Computed values

## CdBa (Cmcm), (1 0 1) facet
r2SCAN+rVV10 results
work function: 2.63 eV

## SnZnCu2Te2Se2 (C2)
r2SCAN+rVV10 results
energy of formation: -0.34 eV per atom

## TmCs3S3 (C2/m)
r2SCAN+rVV10 results
volume: 39.0 Å³ per atom

## GaZn2CuS4 (I-4)
HSE06 hybrid DFT results
calculated least direct gap: 2.46 eV
calculated band gap with spin-orbit coupling: 2.46 eV
density: 4.19 g/cm³
energy above competing phases: 5 meV/atom

## K2TeS2 (Cmc21), (2 2 1) facet
r2SCAN+rVV10 results
surface energy: 0.36 J/m²

## Si2Te (Cmcm)
r2SCAN, intrinsic part, bands filled at 300 K results
spin Hall conductivity in r2SCAN: 2 ħ/e S/cm
spin Hall conductivity in r2SCAN with the spin along its own flow: 22 ħ/e S/cm

## Zn2MgN2 (P-3m1)
r2SCAN meta-GGA results
energy of formation: -0.32 eV per atom

## NiTeO3 (nickel(II) tellurite) (Pnma)
r2SCANh results
calculated least direct gap: 3.57 eV
density: 6.72 g/cm³
energy above competing phases: 49 meV/atom

## W2CaB6 (Immm), gap: HSE06, wavelength: 365, period: 100, width: 30, height: 150
Meep, on PBEsol results
wire-grid extinction ratio at 365 nm: 25.5 dB
wire-grid transmittance at 365 nm: 66 %

## AlNdBaO4 (I4mm), (1 0 7) facet
r2SCAN meta-GGA results
remark: may be polar
surface energy: 1.33 J/m²

## BeHg2Te3 (Cmc21), temperature: 300
HSE06 hybrid DFT results
lattice thermal conductivity in its best direction at 300 K by the Boltzmann equation in HSE06: 1.53 W/(m K)
mean lattice thermal conductivity with one isotope of each element at 300 K by the Boltzmann equation in HSE06: 1.31 W/(m K)
share of the heat-carrying phonons' scattering that is by four-phonon collisions at 300 K by the Boltzmann equation in HSE06: 22.5 %
free path beyond which half of the heat is carried at 300 K by the Boltzmann equation in HSE06: 131.6 nm
lattice thermal conductivity along a at 300 K by the Boltzmann equation in HSE06: 1.13 W/(m K)
lattice thermal conductivity along b at 300 K by the Boltzmann equation in HSE06: 1.26 W/(m K)

## Mg2SnSiP4 (I-4)
PBEsol, with the gap widened to HSE06's results
electronic permittivity with the gap widened to HSE06's: 8.0
static permittivity with the gap widened to HSE06's: 10.6

## Heusler Co2TiSn (Fm-3m)
r2SCAN+rVV10 results
net moment: 0.50 μB per atom
experiment: saturation moment per atom = 0.4925 μB (L2_1 Heusler, 5 K, SQUID magnetometry)

## Ni2Hf2Si3 (C2/m), (1 0 0) facet, spin polarization neglected
r2SCAN meta-GGA results
work function: 4.98 eV

## Bi3Ba5 (P63/mcm)
r2SCAN+rVV10 results
volume: 44.2 Å³ per atom

## Ba3CaSi8 (R32), gap: own, wavelength: 193, period: 100, width: 30, height: 150
r2SCAN, with independent particles results
film's refractive index n at 193 nm: 0.94
film's extinction coefficient k at 193 nm: 2.14

## Zr2Ge (I4/mcm), (110) surface
GGA-PBEsol results
surface energy: 2.30 J/m²

## Sr2YTaO6 (Fm-3m)
r2SCAN meta-GGA results
energy of formation: -3.40 eV per atom

## zinc-blende aluminium arsenide (F-43m)
Boltzmann equation in r2SCAN results
share of the lattice thermal conductivity that is tunnelling between modes at 300 K by the Boltzmann equation in r2SCAN: 0.32 %
ratio of the best direction's lattice thermal conductivity to the worst's at 300 K by the Boltzmann equation in r2SCAN: 1.00
lattice thermal conductivity in its worst direction at 300 K by the Boltzmann equation in r2SCAN: 102.26 W/(m K)
mean width of the phonons, as a share of their frequency, at 300 K by the Boltzmann equation in r2SCAN: 0.28 %
mean lattice thermal conductivity at 300 K by the Boltzmann equation in r2SCAN: 102.26 W/(m K)
mean lattice thermal conductivity in r2SCAN at 300 K in grains of 20 nm: 9.43 W/(m K)
experiment: thermal conductivity = 0.91 W/(cm K)

## AlInTe3 (Cc)
full matrix elements in PBEsol, on HSE06's bands results
electron mobility from full matrix elements: 51 cm²/(V s)
hole mobility from full matrix elements: 110 cm²/(V s)

## Hg2CuSe3 (Cc)
r2SCAN meta-GGA results
density: 7.49 g/cm³
energy above competing phases: 29 meV/atom
states at Fermi level: 0.49 per eV per atom

## Ga4Co3Mn (P4/mmm)
r2SCAN, with independent particles results
film's extinction coefficient k at 193 nm: 2.72
film's refractive index n at 193 nm: 2.56
thickness for an optical density of 3 at 193 nm: 37 nm

## InAg2Pr (Fm-3m)
anisotropic Eliashberg theory in r2SCAN results
superconducting temperature by anisotropic Eliashberg theory in r2SCAN, with any correction for spin-orbit coupling: 0.3 K

## Rb5AsS4Br2 (Amm2)
r2SCAN meta-GGA results
calculated Kane energy of the transition across the least direct gap: 0.02 eV